Calculated properties

Cl_Se in Sb4S2SeTe3 (space group P1) (1 in 4) was studied in LDA, where its calculated largest spacing between adjacent energy levels near the Fermi level equals 0.394 eV and its calculated energy gap between occupied and unoccupied states equals 0.000 eV. Within HISS, As_Ga (q = 0) (site 4 of 4) in InGa4AsSb4 (space group Cm) (30-atom cell) (remark: doubtful: the k-points may have missed a band edge, or a crossing of bands) is found to have a calculated largest spacing between adjacent energy levels near the Fermi level of 1.202 eV and a calculated energy gap between occupied and unoccupied states of 1.202 eV. Within HSE06, alpha-Na3AlF6 is found to have a calculated largest spacing between adjacent energy levels near the Fermi level of 9.171 eV and a calculated energy gap between occupied and unoccupied states of 9.171 eV. Within r2SCAN+D3(BJ), Y_In (q = 0) (site 1 of 3) in Y3In3Ga2N8 (space group Pm) (32-atom cell) is found to have a calculated largest spacing between adjacent energy levels near the Fermi level of 1.300 eV and a calculated energy gap between occupied and unoccupied states of 1.300 eV. A neutral P vacancy in sigma-Ni2P2O7 (space group P21/c) (44-atom cell) was studied in sX-LDA (remark: not the ground state; doubtful), where its calculated largest spacing between adjacent energy levels near the Fermi level equals 1.621 eV, its calculated energy gap between occupied and unoccupied states equals 0.190 eV, its net spin magnetization integrated over the cell equals 17 μ_B and its highest spin magnetic moment among all atomic sites equals 1.852 μ_B. Within LAK, Zn2SeTe (space group Pmm2) is found to have a calculated largest spacing between adjacent energy levels near the Fermi level of 1.581 eV and a calculated energy gap between occupied and unoccupied states of 1.581 eV. As measured, ZnSe0.5Te0.5 (alloy, F-43m) has a band gap of 2.12 eV. PdSe2O5 (space group C2/c) was studied in DD-r2SCANH, where its calculated largest spacing between adjacent energy levels near the Fermi level equals 3.601 eV and its calculated energy gap between occupied and unoccupied states equals 3.601 eV. Within OFR2, La_Ba (6-fold site) in Ba4HfO6 (space group R-3c) (1 in 16) (remark: doubtful: the cells may be in different spin or electronic states, so their differences needn't come from the stated change) is found to have a calculated largest spacing between adjacent energy levels near the Fermi level of 2.988 eV and a calculated energy gap between occupied and unoccupied states of 0.000 eV. Sn_Ge in ZnGeO3 (space group Pnma) (1 in 8) was studied in HSE06, where its calculated largest spacing between adjacent energy levels near the Fermi level equals 3.804 eV and its calculated energy gap between occupied and unoccupied states equals 3.804 eV. Within HSE06, v_Cs (q = 0) (11-fold site) in Cs3CdBr5 (space group I4/mcm) (36-atom cell) is found to have a calculated largest spacing between adjacent energy levels near the Fermi level of 4.334 eV, a calculated energy gap between occupied and unoccupied states of 0.000 eV, a net spin magnetization integrated over the cell of 1 μ_B and a highest spin magnetic moment among all atomic sites of 0.351 μ_B. Hf_Ti in Rb2Cu2TiS4 (space group P42/mcm) (1 in 4) was studied in GW (G₀W₀@r2SCAN), where its calculated largest spacing between adjacent energy levels near the Fermi level equals 2.971 eV and its calculated energy gap between occupied and unoccupied states equals 2.971 eV. In experiments on undoped Rb2Cu2TiS4 (P42/mcm), the optical gap is 2.19 eV (at an unstated temperature, from optical measurements). Within HSE06, Br_S in Sc3CrS6 (space group R-3) (16.7% Br) (remark: doubtful) is found to have a calculated largest spacing between adjacent energy levels near the Fermi level of 2.002 eV. Within DSH, v_Rb (q = 0) in Rb2PtH4 (space group P42/mnm) (56-atom cell) is found to have a calculated largest spacing between adjacent energy levels near the Fermi level of 4.711 eV, a calculated energy gap between occupied and unoccupied states of 1.016 eV, a net spin magnetization integrated over the cell of 1 μ_B and a highest spin magnetic moment among all atomic sites of 0.127 μ_B. Within HISS, Br_I (q = 0) in In2SnBr2I2 (space group P-1) (35-atom cell) is found to have a calculated largest spacing between adjacent energy levels near the Fermi level of 1.901 eV and a calculated energy gap between occupied and unoccupied states of 1.901 eV. A K dopant on a Rb site in Rb$_2$AsH (space group Cmcm) (1 in 16) was studied in r2SCAN+D3(BJ), where its calculated largest spacing between adjacent energy levels near the Fermi level equals 1.248 eV and its calculated energy gap between occupied and unoccupied states equals 1.248 eV. Within LDA, Pb substituting for Ga in Li2InGaSe4 (space group I-4) (1 in 5) (remark: doubtful: the moment doesn't fit the electron count, so bands are partly filled on this k-mesh) is found to have a calculated largest spacing between adjacent energy levels near the Fermi level of 0.872 eV and a calculated energy gap between occupied and unoccupied states of 0.049 eV.